DFT results

We ran PBEsol on Cd2SeTe [P-4m2] (-2.4% biaxial strain in the (001) plane) and found that its volume per atom is 30.7 Å³ per atom.
When cubic MoO3 (lattice parameters set to ReO3 values) is calculated with PBE (remark: without LO-TO splitting), the maximum zone-center phonon frequency (no LO-TO splitting) is 554 1/cm. Measurements on unstrained MoO3 (Pnma) find a highest zone-centre phonon of 996 cm⁻¹ (298 K, b_u Mo-O1 stretch, infrared spectroscopy).
We ran PBE on pseudobrookite-type MgTi2O5 (biaxial ε_∥ = +1%, (100) plane) (remark: doubtful) and found that its average electron effective mass is 1.82 m₀.
We ran PBE0@PBE on Nb1 O4 Y1 [P2_1/c] (uniaxial strain ∥ [001]: +2.4%) and found that its theoretical electronic band gap is 4.65 eV. Measurements on unstrained Nb1 O4 Y1 (C2/c) find a band gap of 4.1 eV (powder, absorption edge and luminescence excitation).
We ran r2SCAN on Au2 Bi1 O4 Sc1 [P-3m1] (biaxial ε_∥ = +1.5%, (0001) plane) and found that its theoretical electronic band gap is 1.38 eV.
When Si2 Ta1 W1 [R-3m] is calculated with MS2, the theoretical electronic band gap is 0.00 eV.
When F6 K2 Ni1 [Fm-3m] is calculated with CHGNet 0.3.0 (machine-learned potential), the polycrystalline longitudinal sound velocity is 3.496 km/s, the polycrystalline transverse sound velocity is 1.852 km/s and the elastic-constant Debye temperature T_D is 247.9 K.
We ran PBE on a sheet of Ge2 S5 Sb1 Sc1 (isotropic in-plane strain of +2%) and found that its average nearest-neighbor distance ⟨d_NN⟩ is 2.666 Å, its z_max − z_min of the atomic positions is 12.25 Å, its minimum first-shell coordination distance d_min of Sc is 2.513 Å and its maximum first-shell Sc–neighbour separation r_max is 2.812 Å.
We ran HSE06 on a sheet of Mo1 S4 W1 (isotropic in-plane strain of +6%) and found that its theoretical direct gap E_g,dir is 1.688 eV.
When GaN5O14 [I-4] (+1.5% biaxial strain in the (001) plane) is calculated with rev-vdW-DF2, the volume per atom is 12.7 Å³ per atom. Measurements on unstrained GaN5O14 (C2) find a volume of 12.78 Å³/atom (173 K, diffraction).
We ran r2SCAN on Ge2 Mo1 Nb1 Si2 [F222] and found that its ΔH_f is -0.25 eV/atom.
When Au1 Ga7 Gd2 [P4mm] is calculated with PBE+U, the ΔH_f is -0.45 eV/atom.
We ran GFN1-xTB (tight binding) on anatase TiO2 [I4_1/amd] (uniaxial strain ∥ [001]: +2%) and found that its strain energy is 0.899 meV per atom and its uniaxial stress σ (positive in tension) is 1.400 GPa.
When VNbO4 [Cmmm] (+0.5% biaxial strain in the (001) plane) is calculated with PBE, the density of states N(E) averaged over approximately E_F ± 0.2 eV is 0.557 states/eV per atom, the spin polarisation in the vicinity of the Fermi level is 83.56 %, the highest spin magnetic moment among all atomic sites is 1.572 μB, the strain energy is 0.507 meV per atom and the average in-plane stress (tensile positive) is 1.676 GPa.
We ran PBE on In4AlP4As [Cm] and found that its theoretical electronic band gap is 0.57 eV.
We ran PET-OMat-S (machine-learned potential) on Al1 In1 [P4/mmm] (uniaxial strain ∥ [001]: +4.5%) (remark: doubtful: it relaxed to a cell whose proportions differ from the given one's by over 8%) and found that its volume per atom is 22.4 Å³ per atom.
When ZnV2O6 [C2/m] (+2.4% biaxial strain in the (100) plane) is calculated with PBE (remark: doubtful: this method may have relaxed the cell to another structure than the given one), the volume per atom is 13.9 Å³ per atom. Experiment gives unstrained ZnV2O6 (C2) a volume of 11.07 Å³/atom (diffraction).
When As3 Cl3 Cs4 [Cm] (biaxial ε_∥ = -2%, (001) plane) is calculated with HSE06@PBE, the theoretical electronic band gap is 1.03 eV.
We ran r2SCAN on Co2 Pb1 V1 [Fm-3m] (remark: doubtful: it includes the strain energy of another functional's geometry) and found that its ΔH_f is 0.26 eV/atom.
We ran WC on Ac1 H2 [Fm-3m] (uniaxial strain ∥ [111]: -1.5%) and found that its density of states N(E) averaged over approximately E_F ± 0.2 eV is 0.307 states/eV per atom and its mean carrier speed at the Fermi energy is 5.606 10⁵ m/s.
When Al2 O3 [R3m] (under uniaxial strain of +2.4% in the [0001] direction, other dimensions fixed) is calculated with PBEsol (remark: without LO-TO splitting), the maximum zone-center phonon frequency (no LO-TO splitting) is 856 1/cm. As measured, unstrained Al2 O3 (corundum, R-3c) has a highest zone-centre phonon of 751 cm⁻¹ (ceramic, Raman backscattering).
When a sheet of S1 Se1 Sn1 (isotropic in-plane strain of +1.6%) is calculated with PBE+rVV10L, the strain energy is 5.164 meV per atom and the mean in-plane 2D stress (positive = tensile) is 1.236 N/m.
We ran LDA on Br6 K2 Se1 [Fm-3m] and found that its average electron effective mass is 0.25 m₀.
We ran PBE on Sr2TiSnO6 [I4/m] (remark: without LO-TO splitting) and found that its maximum zone-center phonon frequency (no LO-TO splitting) is 753 1/cm.
We ran WC on Ba2 O6 Ti1 Zr1 [P4/mmm] (uniaxial strain ∥ [110]: +2%) and found that its strain energy is 4.397 meV per atom and its uniaxial stress σ (positive in tension) is 5.097 GPa.
When Nb1 O4 Ta1 [Pmn2_1] is calculated with PBEsol, the density of states N(E) averaged over approximately E_F ± 0.4 eV is 0.412 states/eV per atom.
When cotunnite-type CaH2 [Pnma] (biaxial ε_∥ = -0.8%, (010) plane) is calculated with PBE, the unit cell dimension a is 5.854 Å, the lattice constant b is 3.587 Å, the unit-cell edge length c is 6.711 Å, the theoretical density is 1.984 g/cm³, the average nearest-neighbor distance ⟨d_NN⟩ is 2.282 Å and the minimum first-shell coordination distance d_min of Ca is 2.237 Å. In experiments on CaH2 (Pnma), a = 5.945, b = 3.592, c = 6.805 Å (powder X-ray diffraction, on the paper's own axes). In experiments on unstrained CaH2 (Pnma), the density is 1.9 g/cm³ (298 K).
When O1 Zn1 is calculated with LDA (remark: without LO-TO splitting), the maximum zone-center phonon frequency (no LO-TO splitting) is 555 1/cm. Experimentally, it has a highest zone-centre phonon of 552 cm⁻¹ (the silent B1 mode, at 10 K, by inelastic neutron scattering, on a single crystal).
When Li1 Nb1 O2 S1 [Cc] (biaxial ε_∥ = +0.75%, (001) plane) is calculated with PBE, the theoretical direct gap E_g,dir is 0.910 eV.
We ran PBEsol on Hf1 O6 Pb2 Zr1 [Pmm2] (biaxial ε_∥ = -2%, (001) plane) and found that its average electron effective mass is 0.32 m₀.
When HfTi7N8 [P2/m] (-1.5% biaxial strain in the (100) plane, other dimensions held) is calculated with r2SCAN, the theoretical electronic band gap is 0.00 eV.
When Hf3V3Al6C10 [P-3m1] (-2.25% biaxial strain in the (0001) plane) is calculated with PBE, the density of states N(E) averaged over approximately E_F ± 0.4 eV is 0.237 states/eV per atom.